Benchmark for Tl2Ag3(PO4)3 (C2/c)

Volume: expt.: 13.16 Å³/atom (293 K, diffraction) | calculated: r²SCAN 12.85 Å³/atom